Simulation summary

Crystal & Space group & Case & experimental value & Theory & Remark & Calculated band gap [eV] \\
\hline
3R-MoS$_{2}$ & - & 2D form, N = 3 layers & - & HSE06 hybrid DFT & - & 1.5 \\
Hf$_{3}$ZrSSe$_{7}$ & #8 & - & - & HSE06@PBE & - & 1.0 \\
Ga$_{3}$Al$_{2}$Sb$_{5}$ & #160 & (11-20) surface plane, 4.3 Å thick film & Al0.4Ga0.6Sb (alloy, F-43m): band gap 1.16 eV (300 K, cast ingot, p-type 8.6e17 to 2.8e18 cm-3, optical) & DFT (PBEsol) & - & 1.1 \\
Cu & Fm-3m & (110) surface, 8.7 Å film & bulk Cu (Fm-3m): band gap 0 eV (a metal, no gap) & DFT (PBEsol) & - & 0.0 \\
CuGaS2 & P3m1 & (11-20) surface, 3.7 Å film & bulk CuGaS2 (chalcopyrite, I-42d): band gap 2.5 eV (298 K, direct) & DFT-LDA & - & 2.0 \\
MgSnPb$_{3}$Se$_{3}$Te$_{2}$ & #8 & - & - & HSE06@PBE & - & 0.8 \\
WP & #109 & (100) surface plane, 9.6 Å thick film & bulk WP (B31, Pnma): band gap 0 eV (a metal, no gap) & r2SCAN meta-GGA & doubtful: the gap is so narrow that the bands may be crossed or inverted & 0.1 \\
half-Heusler LuAuSn & - & (110) surface plane, 7.0 Å thick film & - & DFT (PBEsol) & - & 0.0 \\
wurtzite BN & - & (11-20) surface plane, 5.1 Å thick film & bulk BN (phase not stated): band gap 6.4 eV (300 K, indirect) & DFT-LDA & - & 3.8 \\
ZnTe & - & (110) surface plane, 6.4 Å thick film & bulk ZnTe (cubic, F-43m): band gap 2.26 eV (300 K) & DFT (PBE) & - & 1.6 \\
In$_{2}$NAs & #160 & (11-20) surface plane, 7.7 Å thick film & - & DFT-LDA & - & 0.3 \\
ZrO$_{2}$ & - & (001) thin film, ca. 14 Å thick, outermost oxygen exchanged for selenium & - & DFT-LDA & - & 1.6 \\